r²SCAN+U+rVV10 gives Ba8Y4CuW3O24 [I4/mmm] an energy of formation of -3.11 eV/atom. AFQMC on cohesion (with the RPA's size correction) gives double perovskite Ba2MgMoO6 a cohesive energy by AFQMC of 5.716 eV per atom and a share of the cohesive energy that comes from correlation of 46 %. r²SCAN+rVV10 predicts that Na4BaSb2 [R-3m, #166] has an energy of formation of -0.76 eV/atom. a learned potential, quasi-harmonic to first order, on a structure that the potential relaxed and DFT didn't gives Ti3CAs [Cmcm, #63] a mean linear thermal expansion at 300 K by a learned potential of 7.3 10⁻⁶/K, a mean linear thermal expansion from 300 to 1000 K by a learned potential of 8.3 10⁻⁶/K, a mean Grüneisen parameter at 300 K by a learned potential of 1.46, a thermal pressure coefficient at 300 K by a learned potential of 3.62 MPa/K, a thermal expansion along a at 300 K by a learned potential of 6.6 10⁻⁶/K and a thermal expansion along b at 300 K by a learned potential of 9.4 10⁻⁶/K. r²SCAN gives a (11-23) slab of Hf2Ta2Al3 [P6/mmm, #191] a work function of 3.95 eV. r²SCAN gives CoZnGa [P4/nmm] a shear modulus of 48 GPa and a Young's modulus of 130 GPa. r²SCAN predicts that Fe3Co5 [Cmmm, #65] has a density of 8.49 g/cm³, an energy above competing phases of 15 meV/atom, a cohesive energy of 4.85 eV/atom and a states at Fermi level of 0.68 per eV per atom. r²SCAN predicts that Zr4Ti3 [P63/m] has an energy of formation of 0.05 eV/atom. r²SCAN+rVV10 predicts that Na2SnAs2S6 [P-3, #147] has a density of 3.44 g/cm³, an energy above competing phases of 3 meV/atom and a cohesive energy of 3.41 eV/atom. r²SCAN gives Sr2SiO4 [P-3m1, #164] a net moment of 0.00 μB/atom. r²SCAN+rVV10 gives the (20-3) surface of SbAs3Te6 [P21/m] a surface energy of 0.23 J/m2. r²SCAN gives a (100) slab of W4MoO12 [I4/mmm, #139] a surface energy of 0.91 J/m2. r²SCAN gives Mg2SnF6 [P-31m, #162] a volume of 13.5 Å³/atom. vdW-DF-cx predicts that Bi2Al2Te5 [P-3m1] has a density of 7.03 g/cm³, an energy above competing phases of 98 meV/atom and a states at Fermi level of 0.43 per eV per atom. r²SCAN gives the (221) surface of CaNi4As2 [P42/mnm] (no spin) a surface energy of 1.26 J/m2. r²SCAN predicts that a (115) slab of Ti2ZnGe3 [Amm2, #38] has a surface energy of 1.33 J/m2. r²SCAN predicts that a (0001) slab of Zr2Mn12GaSn11 [P-6m2, #187] has a surface energy of 0.80 J/m2. PBEsol+DMFT at 600 K with a fixed double counting, paramagnetic predicts that beta-ZrNiH [Cmcm, #63] has a paramagnet's gap by DMFT of 0.0 eV, a mass enhancement by DMFT of 1.10, an electronic heat capacity coefficient γ by DMFT, per formula unit of 3.9 mJ/(mol K²), a largest instantaneous local moment along one axis by DMFT of 1.03 μB and a paramagnet's largest lasting local moment along one axis by DMFT of 0.04 μB. the RPA on a second structure type (on r²SCAN's orbitals) gives IrSn2 [Fm-3m, #225] a relative energy of the rutile form by the RPA of 123 meV per atom and an absolute RPA energy difference from the rutile form of 123 meV per atom. r²SCAN predicts that a (100) slab of V6NiGa [Pm-3, #200] has a surface energy of 2.48 J/m2. vdW-DF-cx predicts that beta-As2Te3 [R-3m, #166] has a volume of 27.4 Å³/atom. Experimentally, As2Te3 (C2/m) has a volume of 28.25 Å³/atom (diffraction). r²SCAN gives Sr3Sc2O6 [R-3c, #167] a density of 4.76 g/cm³, an energy above competing phases of 25 meV/atom and a cohesive energy of 6.15 eV/atom. r²SCAN predicts that a (100) slab of Li3Ni4SbO8 [I4/mmm, #139] has a surface energy of 1.40 J/m2. r²SCAN gives SrCa5O6 [C2/m, #12] a volume of 14.3 Å³/atom. r²SCAN predicts that Ca2AgZn3 [Cm, #8] has a shear modulus of 22 GPa and a Young's modulus of 57 GPa. r²SCAN gives Sr2NbO4 [I4/mmm, #139] a density of 5.40 g/cm³, an energy above competing phases of 28 meV/atom, a cohesive energy of 6.10 eV/atom and a states at Fermi level of 0.24 per eV per atom. r²SCAN predicts that ErMnO3 [Pnma] has a shear modulus of 82 GPa and a Young's modulus of 214 GPa. G0W0 with spin-orbit coupling predicts that anti-Ruddlesden–Popper Ca4Bi2O has a calculated band gap of 1.49 eV. r²SCAN gives AlSiCN [Pca21, #29] a density of 3.24 g/cm³, an energy above competing phases of 59 meV/atom and a cohesive energy of 6.07 eV/atom. r²SCAN gives CuHg2GaS4 [I-4] a volume of 22.0 Å³/atom. r²SCAN gives La2InSi2 [Pbam, #55] a density of 5.82 g/cm³, an energy above competing phases of -20 meV/atom, a cohesive energy of 4.69 eV/atom and a states at Fermi level of 0.36 per eV per atom. r²SCAN+rVV10, harmonic gives RbSc2F7 [Cmmm, #65] a lowest optical phonon at Γ (negative if imaginary) by r2SCAN of 71 cm⁻¹, a highest phonon at Γ without the LO shift by r2SCAN of 541 cm⁻¹, a lowest phonon among the waves that double the cell (negative if imaginary) by r2SCAN of -21 cm⁻¹, a most imaginary phonon (negative, or 0 if there is none) by r2SCAN of -21 cm⁻¹ and a top of the phonon spectrum by r2SCAN of 634 cm⁻¹.